Calculated properties

Compound  Space group  System  Theory  Remark  Result  experiment
Sr₂AlNbO₆  Fm3̄m, No. 225  at 300 K  r²SCAN  -  lattice thermal conductivity 9.0 W/(m K); isotopically pure lattice thermal conductivity 9.1 W/(m K); lattice thermal conductivity in 100 nm grains 7.6 W/(m K); lattice thermal diffusivity 3.3 mm²/s; isochoric heat capacity 2.71 MJ/(m³ K); heat capacity weighted anharmonic linewidth percent of frequency 2.0  -
La₂OS₂  Pnma, No. 62  at 300 K  r²SCAN  -  lattice thermal conductivity (a) 1.5 W/(m K); lattice thermal conductivity (b) 5.0 W/(m K); lattice thermal conductivity (c) 2.8 W/(m K)  -
Cu₂ZnSiSe₂S₂  Fmm2, No. 42  at 300 K  r²SCAN  -  lattice thermal conductivity 6.0 W/(m K); isotopically pure lattice thermal conductivity 6.1 W/(m K); lattice thermal conductivity in 100 nm grains 2.6 W/(m K); lattice thermal diffusivity 3.1 mm²/s; isochoric heat capacity 1.93 MJ/(m³ K); heat capacity weighted anharmonic linewidth percent of frequency 2.3  -
perovskite GdGaO₃  -  at 300 K  r²SCAN  -  lattice thermal conductivity (a) 6.0 W/(m K); lattice thermal conductivity (b) 7.3 W/(m K); lattice thermal conductivity (c) 7.3 W/(m K)  -
BaAl4O7  Pmn21  at 300 K  r²SCAN  -  lattice thermal conductivity (a) 1.6 W/(m K); lattice thermal conductivity (b) 2.9 W/(m K); lattice thermal conductivity (c) 3.2 W/(m K)  -
Hf₃Ni₄Bi₂Sb₂  I4̄2m, No. 121  at 300 K  r²SCAN  -  lattice thermal conductivity (a) 7.8 W/(m K); lattice thermal conductivity (b) 7.8 W/(m K); lattice thermal conductivity (c) 7.6 W/(m K)  -
CuZnPtO₄  Imma, No. 74  at 300 K  r²SCAN  -  lattice thermal conductivity (a) 25 W/(m K); lattice thermal conductivity (b) 41 W/(m K); lattice thermal conductivity (c) 23 W/(m K)  -
Sr₆Te₃SeS₂  C2/m, No. 12  at 600 K  r²SCAN+rVV10  -  lattice thermal conductivity 2.2 W/(m K); isotopically pure lattice thermal conductivity 2.2 W/(m K); lattice thermal conductivity in 100 nm grains 1.6 W/(m K); lattice thermal diffusivity 1.7 mm²/s; isochoric heat capacity 1.27 MJ/(m³ K); heat capacity weighted anharmonic linewidth percent of frequency 3.1  -
Ru₂B₃  P6₃/mmc, No. 194  at 600 K  r²SCAN  metallic, and in good metals electrons carry most of the heat; by r2SCAN, their part is 140 W/(m K) at 300 K; the lattice part leaves out scattering by electrons, so may be too high  lattice thermal conductivity (a) 41 W/(m K); lattice thermal conductivity (b) 41 W/(m K); lattice thermal conductivity (c) 39 W/(m K)  -
Rb₄ThO₄  C2/m, No. 12  at 300 K  r²SCAN  -  lattice thermal conductivity (a) 1.7 W/(m K); lattice thermal conductivity (b) 4.2 W/(m K); lattice thermal conductivity (c) 1.5 W/(m K)  -
BaCa₂Bi₂  P3̄m1, No. 164  at 300 K  r²SCAN+rVV10  -  lattice thermal conductivity (a) 3.0 W/(m K); lattice thermal conductivity (b) 3.0 W/(m K); lattice thermal conductivity (c) 3.1 W/(m K)  -
CuZnCr₄Se₈  F4̄3m, No. 216  at 300 K  r²SCAN  metallic, and in good metals electrons carry most of the heat; the lattice part leaves out scattering by electrons, so may be too high  lattice thermal conductivity 11 W/(m K); isotopically pure lattice thermal conductivity 11 W/(m K); lattice thermal conductivity in 100 nm grains 5.2 W/(m K); lattice thermal diffusivity 5.5 mm²/s; isochoric heat capacity 1.90 MJ/(m³ K); heat capacity weighted anharmonic linewidth percent of frequency 0.67  -
Ga₂Te₃  I4₁md, No. 109  at 600 K  r²SCAN+rVV10  -  lattice thermal conductivity 0.62 W/(m K); isotopically pure lattice thermal conductivity 0.63 W/(m K); lattice thermal conductivity in 100 nm grains 0.49 W/(m K); lattice thermal diffusivity 0.53 mm²/s; isochoric heat capacity 1.18 MJ/(m³ K); heat capacity weighted anharmonic linewidth percent of frequency 6.1  -
BaSrFe₄O₈  P3̄1m, No. 162  at 300 K  r²SCAN+U  -  lattice thermal conductivity 1.4 W/(m K); isotopically pure lattice thermal conductivity 1.4 W/(m K); lattice thermal conductivity in 100 nm grains 1.3 W/(m K); lattice thermal diffusivity 0.64 mm²/s; isochoric heat capacity 2.20 MJ/(m³ K); heat capacity weighted anharmonic linewidth percent of frequency 5.5  -
IrSn₄  P3₁21, No. 152  at 300 K  r²SCAN  metallic, and in good metals electrons carry most of the heat; the lattice part leaves out scattering by electrons, so may be too high  lattice thermal conductivity 3.0 W/(m K); isotopically pure lattice thermal conductivity 3.0 W/(m K); lattice thermal conductivity in 100 nm grains 1.7 W/(m K); lattice thermal diffusivity 1.7 mm²/s; isochoric heat capacity 1.72 MJ/(m³ K); heat capacity weighted anharmonic linewidth percent of frequency 1.5  -
Hf2ZrNi4Bi2Sb2  I-42m  at 600 K  r²SCAN  -  lattice thermal conductivity (a) 3.6 W/(m K); lattice thermal conductivity (b) 3.6 W/(m K); lattice thermal conductivity (c) 3.6 W/(m K)  -
calcium ferrite-type SrIn₂O₄  -  at 300 K  r²SCAN  -  lattice thermal conductivity 7.1 W/(m K); isotopically pure lattice thermal conductivity 7.2 W/(m K); lattice thermal conductivity in 100 nm grains 4.9 W/(m K); lattice thermal diffusivity 2.8 mm²/s; isochoric heat capacity 2.58 MJ/(m³ K); heat capacity weighted anharmonic linewidth percent of frequency 2.1  -
MnFeOTe  P2₁/m, No. 11  at 300 K  r²SCAN  metallic, and in good metals electrons carry most of the heat; the lattice part leaves out scattering by electrons, so may be too high  lattice thermal conductivity (a) 2.1 W/(m K); lattice thermal conductivity (b) 4.7 W/(m K); lattice thermal conductivity (c) 1.7 W/(m K)  -
Na₂LiIrO₄  P2/m, No. 10  at 600 K  r²SCAN  -  lattice thermal conductivity 3.4 W/(m K); isotopically pure lattice thermal conductivity 3.4 W/(m K); lattice thermal conductivity in 100 nm grains 3.0 W/(m K); lattice thermal diffusivity 0.92 mm²/s; isochoric heat capacity 3.66 MJ/(m³ K); heat capacity weighted anharmonic linewidth percent of frequency 7.4  -
MgZnO2  R-3m  at 600 K  r²SCAN  -  lattice thermal conductivity (a) 5.9 W/(m K); lattice thermal conductivity (b) 5.9 W/(m K); lattice thermal conductivity (c) 4.5 W/(m K)  -
SrY₂O₄  Fd3̄m, No. 227  at 300 K  r²SCAN  -  lattice thermal conductivity 13 W/(m K); isotopically pure lattice thermal conductivity 13 W/(m K); lattice thermal conductivity in 100 nm grains 6.5 W/(m K); lattice thermal diffusivity 6.3 mm²/s; isochoric heat capacity 2.06 MJ/(m³ K); heat capacity weighted anharmonic linewidth percent of frequency 1.6  SrY2O4 (Pnma): thermal conductivity 7.6 W/(m K) (polycrystal, 300 K, 98.8% dense, laser flash)
NiGaV3Se8  R3m  at 600 K  r²SCAN  -  lattice thermal conductivity (a) 1.6 W/(m K); lattice thermal conductivity (b) 1.6 W/(m K); lattice thermal conductivity (c) 0.88 W/(m K)  -
Ag₂CuSbS₄  I4̄2m, No. 121  at 300 K  r²SCAN  -  lattice thermal conductivity 0.93 W/(m K); isotopically pure lattice thermal conductivity 0.94 W/(m K); lattice thermal conductivity in 100 nm grains 0.77 W/(m K); lattice thermal diffusivity 0.54 mm²/s; isochoric heat capacity 1.73 MJ/(m³ K); heat capacity weighted anharmonic linewidth percent of frequency 5.2  -
Ag₂ScAlO₄  P3̄m1, No. 164  at 600 K  r²SCAN  -  lattice thermal conductivity 8.6 W/(m K); isotopically pure lattice thermal conductivity 8.6 W/(m K); lattice thermal conductivity in 100 nm grains 6.8 W/(m K); lattice thermal diffusivity 2.8 mm²/s; isochoric heat capacity 3.12 MJ/(m³ K); heat capacity weighted anharmonic linewidth percent of frequency 4.3  -
GaNbO₄  Pnc2, No. 30  at 600 K  r²SCAN  -  lattice thermal conductivity 3.0 W/(m K); isotopically pure lattice thermal conductivity 3.0 W/(m K); lattice thermal conductivity in 100 nm grains 2.6 W/(m K); lattice thermal diffusivity 0.84 mm²/s; isochoric heat capacity 3.57 MJ/(m³ K); heat capacity weighted anharmonic linewidth percent of frequency 6.8  -
cubic BaSnO3  Pm-3m  at 300 K  r²SCAN  -  lattice thermal conductivity 8.4 W/(m K); isotopically pure lattice thermal conductivity 8.5 W/(m K); lattice thermal conductivity in 100 nm grains 6.1 W/(m K); lattice thermal diffusivity 3.5 mm²/s; isochoric heat capacity 2.43 MJ/(m³ K); heat capacity weighted anharmonic linewidth percent of frequency 2.3  thermal conductivity 13.2 W/(m K) (single crystal, 300 K, 3-omega)
Cs2RbPaSe4  P2/m  at 300 K  r²SCAN+rVV10  -  lattice thermal conductivity 0.69 W/(m K); isotopically pure lattice thermal conductivity 0.69 W/(m K); lattice thermal conductivity in 100 nm grains 0.62 W/(m K); lattice thermal diffusivity 0.62 mm²/s; isochoric heat capacity 1.10 MJ/(m³ K); heat capacity weighted anharmonic linewidth percent of frequency 6.4  -
Li₂BaSiSe₄  I4̄2m, No. 121  at 600 K  r²SCAN+rVV10  -  lattice thermal conductivity 1.4 W/(m K); isotopically pure lattice thermal conductivity 1.5 W/(m K); lattice thermal conductivity in 100 nm grains 1.2 W/(m K); lattice thermal diffusivity 0.89 mm²/s; isochoric heat capacity 1.63 MJ/(m³ K); heat capacity weighted anharmonic linewidth percent of frequency 7.1  -
Sr₂CeO₄  Pbam, No. 55  at 300 K  r²SCAN  -  lattice thermal conductivity (a) 5.5 W/(m K); lattice thermal conductivity (b) 5.2 W/(m K); lattice thermal conductivity (c) 8.1 W/(m K)  -
YAgTeSe  P2₁, No. 4  at 300 K  r²SCAN+rVV10  -  lattice thermal conductivity (a) 1.0 W/(m K); lattice thermal conductivity (b) 1.1 W/(m K); lattice thermal conductivity (c) 1.0 W/(m K)  -
Sr₃MgIrO₆  R3̄c, No. 167  at 600 K  r²SCAN  -  lattice thermal conductivity (a) 1.9 W/(m K); lattice thermal conductivity (b) 1.9 W/(m K); lattice thermal conductivity (c) 2.7 W/(m K)  -
Na₂HgO₂  I4/mmm, No. 139  at 300 K  r²SCAN  -  lattice thermal conductivity (a) 5.2 W/(m K); lattice thermal conductivity (b) 5.2 W/(m K); lattice thermal conductivity (c) 8.2 W/(m K)  -